According to MACE-MPA-0 (machine-learned potential), CrMo<sub>7</sub>N<sub>8</sub> [P3m1] (remark: doubtful) has a volume of 9.7 Å³/atom.

At the LDA level, L12 ScAl3 [Pm-3m] shows a volume of 16.4 Å³/atom.

At the PBE level, Ag<sub>2</sub>NiSn [F-43m] shows a volume of 17.2 Å³/atom.

According to PBE, YAgO<sub>3</sub> [P6<sub>3</sub>cm] (at a pressure of 8 GPa) has a volume of 13.3 Å³/atom.

According to PBEsol, Sc<sub>3</sub>In<sub>3</sub>GaN<sub>7</sub> [R3m] (+0.75% equibiaxial strain in (0001)) has a volume of 11.7 Å³/atom.

When K (Im-3m) is measured, the volume is 71.77 Å³/atom (66 K, diffraction). According to PBE, body-centered cubic potassium metal has a volume of 73.2 Å³/atom.

When Sn (I4/mmm) is measured, the volume is 29.51 Å³/atom (diffraction). At the LAK level, bct elemental tin [I4/mmm] shows a volume of 29.8 Å³/atom.

According to RPBE, zincblende aluminium phosphide (-4.5% strain applied along the [110] axis) has a volume of 20.7 Å³/atom.

According to SevenNet-l3i5 (machine-learned potential), HfTa2W2C5 [Imm2] has a volume of 11.2 Å³/atom.

At the PBEsol level, VMo4Si10 [I4/mmm] (at 2.5 GPa) shows a volume of 13.0 Å³/atom.

At the PET-MAD-S 1.6+D3(BJ) (machine-learned potential) level, Cs<sub>2</sub>TaNbO<sub>6</sub> [Pmm2] (-1.2% equibiaxial strain in (001)) shows a volume of 17.7 Å³/atom.

According to r²SCAN, ordered Hf<sub>0.25</sub>Zr<sub>0.75</sub>O<sub>2</sub> [P1] has a volume of 11.7 Å³/atom.

In experiments on Cu2O (Pn-3m), the volume is 12.97 Å³/atom (diffraction). According to LDA+U, cuprite (dicopper oxide) has a volume of 12.3 Å³/atom.

According to PBE, cubic Rb<sub>3</sub>Bi (+1.5% strain applied along the [111] axis) has a volume of 48.3 Å³/atom.

At the SevenNet-0 (machine-learned potential) level, ScAu<sub>2</sub>FeO<sub>4</sub> [C2/m] (+1% equibiaxial strain in (001)) shows a volume of 13.8 Å³/atom.

At the MACE-MPA-0 (machine-learned potential) level, Sr<sub>2</sub>RuFeO<sub>6</sub> [Fm-3m] shows a volume of 12.5 Å³/atom.

According to revPBE, ZrMoC<sub>2</sub> [P4/mmm] has a volume of 11.7 Å³/atom.

According to LDA, Cd2SSe [P3m1] has a volume of 26.0 Å³/atom.

According to PET-MAD-S 1.6 (machine-learned potential), GeSi<sub>5</sub> [P3m1] (at a pressure of 4 GPa) has a volume of 19.7 Å³/atom.

According to PET-MAD-S 1.6 (machine-learned potential), HfZrTi<sub>2</sub>Ir<sub>4</sub>Si<sub>4</sub> [Pm] has a volume of 15.2 Å³/atom.

At the PBEsol level, ordered Sn<sub>0.5</sub>Si<sub>0.5</sub>C [P-4m2] (-3% equibiaxial strain in (110)) shows a volume of 12.4 Å³/atom.

At the PBEsol level, CrMoN<sub>2</sub> [P-3m1] (+2.25% strain applied along the [1-100] axis) shows a volume of 9.0 Å³/atom.

According to PET-OMAD-S (machine-learned potential), ordered Si<sub>0.5</sub>Sn<sub>0.5</sub> [P3m1] has a volume of 26.7 Å³/atom.

Experimentally, unstrained Li2ZrTeO6 (R3) has a volume of 10.70 Å³/atom (diffraction). At the LDA+SOC level, Li<sub>2</sub>ZrTeO<sub>6</sub> [R3] (-0.8% equibiaxial strain in (0001)) shows a volume of 10.3 Å³/atom.